Calculated properties

formula & space group & method & remark & result & lab value \\
\hline
chalcocyanite (copper sulfate) & - & GGA-PBEsol & - & unit-cell edge length a 8.356 Å; length of lattice vector c 4.918 Å & a = 8.396, b = 6.676, c = 4.827 Å (single crystal, 100 K, single-crystal X-ray diffraction, on the paper's own axes) \\
MoI$_{2}$ (molybdenum diiodide) & Cmce, No. 64 & BEEF-vdW & - & spin magnetic moment of Mo 0.00 μ_B & - \\
In$_{2}$BP$_{3}$O$_{12}$ & P6$_{3}$/m, No. 176 & HSE & - & computed band-gap energy 6.1 eV & - \\
CsCl-type YAu & - & r2SCAN+rVV10 & - & enthalpy of formation -0.9 eV atom⁻¹ & - \\
Li$_{2}$TiGeO$_{5}$ & P4/nmm, No. 129 & BLYP & - & computed band-gap energy 3.5 eV & - \\
TbInO$_{3}$ (terbium indate) & P6$_{3}$cm, No. 185 & rev-vdW-DF2 & 4f levels left out & computed lowest direct bandgap 2.18 eV & - \\
Sr5Nb4O15 & P-3c1 & B3LYP & - & high-frequency dielectric constant ε$_{∞}$ 4.20 & - \\
YbCl2 & Pbca & HSE06, corrected for spin-orbit coupling & - & computed lowest direct bandgap 2.77 eV & - \\